triclinic CuWO4, element: O
functional: r2SCAN+U
energy of a vacancy of O in a face: 2.78 eV

LiCu3Zr2O6 [P63/mcm]
functional: HSE
calculated band gap: 3.6 eV

Ba2Ru3Ga8 [C2/m]
functional: r²SCAN
volume: 21 Å³/atom

MnTi3O7 [P-1]
functional: r²SCAN
formation energy: -3.1 eV/atom

SrZrN2 [P4/nmm]
functional: r²SCAN
shear modulus: 43 GPa
Young's modulus: 115 GPa

Mg16Ti15OsO48 [R3]
functional: r²SCAN
formation energy: -3.1 eV/atom

Cs2Ni15Ir3In16Sb4 [R3m]
functional: r2SCAN+rVV10
mean surface energy of the equilibrium shape: 0.32 J/m²
share of the equilibrium shape on its main form of face: 81 %
flatness of the equilibrium shape: 7.76
elongation of the equilibrium shape: 1
sphericity of the equilibrium shape: 0.49
formation energy of a 5 nm particle: -0.122 eV per atom

LiGaGeSe4 [I-4]
functional: r2SCAN+rVV10
shear modulus: 16 GPa
Young's modulus: 40 GPa

ScBS3 [Pnma]
functional: r²SCAN
net magnetic moment: 0.0 μB/atom

(001)-oriented Nb2AlSiAs2 surface [P-4m2], slab: large
functional: BEEF-vdW, on RPBE's structures
adsorption energy of H by BEEF-vdW: 0.03 eV
adsorption energy of OH by BEEF-vdW: 0.25 eV
adsorption energy of H less that of OH by BEEF-vdW: -0.22 eV

CaAl2S4 [P-3m1]
functional: HSE
calculated least direct gap: 2.69 eV
experiment: CaAl2S4 (Fddd): optical gap 4.83 eV (at 13 K, by optical absorption, on a single crystal)

Sr3SnNb8O24 [P-1]
functional: r²SCAN
calculated band gap: 2.5 eV

quartz-type GaPO4, face: (0 1 2), atoms: as cut
functional: a search for surface states (r2SCAN)
calculated part of the gap that surface states fill: 5.26 eV
calculated reach of filled surface states into the gap: 2.50 eV
calculated reach of empty surface states into the gap: 2.77 eV

N2O3 [P-421m]
functional: evGW0
calculated band gap: 7.6 eV

(20-1)-oriented V7Mn6Fe2 surface [P2/m]
functional: r²SCAN
surface energy: 2.3 J/m2

Sr5La2Pd17 [Cmm2]
functional: r²SCAN
calculated band gap: 0.0 eV

V4Au2C3 [P-6m2]
functional: r²SCAN
net magnetic moment: 0.0 μB/atom

WMoC [Pca21]
functional: r²SCAN
formation energy: -0.1 eV/atom

CaRh(OH)Te2 [R3m]
functional: r2SCAN+rVV10
formation energy: -1.3 eV/atom

Ho3CoI3 [P21/m]
functional: r²SCAN
remark: 4f moments left out
net magnetic moment: 0.0 μB/atom

CsTbMnS3 [Cmcm]
functional: r2SCAN+rVV10
formation energy: -1.8 eV/atom

NiPt4Te8 [P3m1]
functional: r2SCAN+rVV10
net magnetic moment: 0.0 μB/atom

Pd5PbSb [I4/mmm]
functional: LDA
density: 12.42 g/cm³
states at Fermi level: 0.42 per eV per atom

Y2AlIrW2O12 [P21]
functional: r²SCAN
shear modulus: 93 GPa
Young's modulus: 239 GPa

KLuZrO4 [P-421m]
functional: r²SCAN
density: 5.88 g/cm³
energy above competing phases: 44 meV/atom
cohesive energy: 6.49 eV/atom

Gd2O3 [R-3m]
functional: r²SCAN
formation energy: -3.6 eV/atom
experiment: Gd2O3 (phase not stated): formation enthalpy -1816 kJ/mol (from heat of combustion of Gd metal, per Gd atom)

NaLiSrZnAs2 [P3m1]
functional: G0W0@r2SCAN (with r2SCAN's spin-orbit coupling added)
calculated least direct gap by G0W0 with spin-orbit coupling: 0.77 eV
calculated excess of the least direct gap over the band gap by G0W0 with spin-orbit coupling: 0.00 eV

Fe6Ga5 [C2/m]
functional: r²SCAN
volume: 13 Å³/atom

Sc5As3Se2 [P-3m1]
functional: r²SCAN
density: 4.89 g/cm³
energy above competing phases: 27 meV/atom
cohesive energy: 5.09 eV/atom
states at Fermi level: 0.40 per eV per atom

Sc4Zr9S24 [C2/m], (111) surface
functional: r2SCAN+rVV10
surface energy: 0.6 J/m2

ZnTiNb2O8 [P-4m2]
functional: HSE
calculated band gap: 2.7 eV

ScTa4Ge3 [I4/mcm]
functional: r²SCAN
volume: 17 Å³/atom